Computed values

[PBE+D3] Ga₈Se₇S [#156], -3.6% biaxial strain in the (0001) plane, other dimensions held: hole mass (harmonic mean over directions) = 0.295 m_e
[r2SCAN] ZrTi₃O₈ [#8] (remark: doubtful): hole mass (harmonic mean over directions) = 4.393 m_e
[LDA] Cu₂InGaO₄ [#164] (remark: doubtful): hole mass (harmonic mean over directions) = 2.343 m_e
[RPBE] NbVO₅ [#8]: hole mass (harmonic mean over directions) = 2.249 m_e
[TASK] MgZnSSe [P3m1], +3% biaxial strain in the (0001) plane, other dimensions held: hole mass (harmonic mean over directions) = 0.688 m_e
[PBEsol] SnSi₂O₆ [#5], +1.2% biaxial strain in the (100) plane (remark: doubtful): hole mass (harmonic mean over directions) = 3.247 m_e
[PBE] Mg₅Zn₃S₈ [#160], at 2.5 GPa: hole mass (harmonic mean over directions) = 0.937 m_e
[PBE+D3] Li₂GaAlO₄ [#12]: hole mass (harmonic mean over directions) = 1.148 m_e
[PBE+U] Sr₂HfTiO₆ [#123] (remark: doubtful): hole mass (harmonic mean over directions) = 1.235 m_e
[revPBE+D3(BJ)] InGaAlAs₃ [#156]: hole mass (harmonic mean over directions) = 0.084 m_e
[LDA] SnGe₄SiN₈ [#160]: hole mass (harmonic mean over directions) = 0.820 m_e
[PBE] TaNbO₅ [#6], +0.75% uniaxial strain along [001] (remark: doubtful: the cell's symmetry or starting geometry may have kept it from a lower structure): hole mass (harmonic mean over directions) = 2.195 m_e, energy relative to the unstrained cell = 0.246 meV/atom, uniaxial stress, positive in tension = 0.805 GPa
[PBEsol] Ba₂ScNbO₆ [#25], +1.2% biaxial strain in the (010) plane (remark: doubtful): hole mass (harmonic mean over directions) = 1.612 m_e
[PBE] wurtzite CuCl [#186], +1.6% uniaxial strain along [1-100], other dimensions held: hole mass (harmonic mean over directions) = 0.893 m_e, energy relative to the unstrained cell = 0.962 meV/atom, uniaxial stress, positive in tension = 0.966 GPa; vs experiment: unstrained CuCl (F-43m): hole mass = 2 m_e (experimental value from a literature table)
[PBE] Ca₂GeO₄ [#55]: hole mass (harmonic mean over directions) = 1.972 m_e, shear modulus (Hill average) = 70.10 GPa, Young's modulus (Hill average) = 177.4 GPa, Poisson's ratio (Hill average) = 0.265, longitudinal speed of sound in a polycrystal = 7.225 km/s
[vdW-DF-cx] ScInO₃ [#155] (remark: doubtful): hole mass (harmonic mean over directions) = 1.394 m_e
[r2SCAN] CaMg₂Sb₂ [#164]: hole mass (harmonic mean over directions) = 0.253 m_e, shear modulus (Hill average) = 29.33 GPa, Young's modulus (Hill average) = 71.84 GPa, elastic constant C11 = 86.72 GPa, elastic constant C12 = 29.26 GPa
[LDA] BaCaSn2O6 [Pm] (remark: doubtful): hole mass (harmonic mean over directions) = 1.091 m_e
[LDA] ZrGeCl₆ [#162]: hole mass (harmonic mean over directions) = 0.861 m_e
[vdW-DF-C09] BaSrF2Br2 [R-3m], on the lattice of BaSrF2Cl2 (remark: doubtful): hole mass (harmonic mean over directions) = 2.721 m_e
[LDA] CdAlInTe4 [I-4]: hole mass (harmonic mean over directions) = 0.253 m_e
[PBEsol] ScBi₂FeO₆ [#146], +2.4% uniaxial strain along [0001], other dimensions held (remark: doubtful): hole mass (harmonic mean over directions) = 3.027 m_e
[r2SCAN] Zn₈S₄Se₃Te [#156]: hole mass (harmonic mean over directions) = 0.329 m_e
[PBEsol] Sr₂SbNbO₆ [#25] (remark: doubtful): hole mass (harmonic mean over directions) = 0.800 m_e